With GGA-PBEsol, we obtain for ordered Cs2AuP0.5As0.5 (Amm2, No. 38) a bulk modulus of 18 GPa. Experiment gives U3O8 (C222) a volume of 15.08 Å³/atom (diffraction). Calculations on the uranium oxide U3O8 (Cmmm, No. 65) with GGA-PBEsol yield a volume of 15 Å³/atom. With WC, we obtain for HgPbSeTe (R3m) (remark: doubtful: the gap is so narrow that the bands may be crossed or inverted) a computed band gap of 0.1 eV. With WC, we obtain for Nb3TaCo4 (P4/mmm) a magnetic moment of 0.8 μB/atom. With HSE06, we obtain for MnCuCo4Sn2 intermetallic (P4/mmm, No. 123) (+0.75% biaxial strain in the (001) plane) (remark: doubtful: it relaxed to a cell whose proportions differ from the given one's by over 8%) a volume of 15 Å³/atom. With vdW-DF-cx, we obtain for TiCo5 intermetallic (F-43m, No. 216) (remark: doubtful) a magnetic moment of 1.1 μB/atom. With PET-OMat-S (machine-learned potential), we obtain for the tin oxide SnO2 (Fd-3m, No. 227) (+4.5% shear strain between [110] and [001]) an energy relative to the unstrained cell of 6.298 meV/atom and a shear stress of 2.906 GPa. With BEEF-vdW, we obtain for In5BP4Sb2 (Pm, No. 6) (remark: doubtful: the gap is so narrow that the bands may be crossed or inverted) a computed smallest direct gap of 0.196 eV. Experiment gives unstrained MnGaGe (Cu2Sb type, P4/nmm) a saturation moment per atom of 0.553 μB. Calculations on the manganese gallium germanide MnGaGe (P4/nmm, No. 129) (+3.6% biaxial strain in the (001) plane, other dimensions held) with GGA-PBEsol (remark: doubtful) yield a magnetic moment of 0.7 μB/atom. With HSE06, we obtain for Al2CuAgO4 (P-6m2) a computed smallest direct gap of 3.460 eV, a shear modulus (Hill average) of 69.39 GPa, a Young's modulus (Hill average) of 184.1 GPa, an elastic constant C11 of 310.3 GPa, an elastic constant C12 of 83.66 GPa and an elastic constant C13 of 74.78 GPa. Calculations on Fe2Ni5Pd5 intermetallic (Pmmm, No. 47) (Pmmm order with 33% unlike pairs) with BEEF-vdW yield a magnetic moment of 0.9 μB/atom. With MACE-MPA-0 (machine-learned potential), we obtain for ordered Sn0.625Si0.375 (P-4m2, No. 115) a volume of 29 Å³/atom.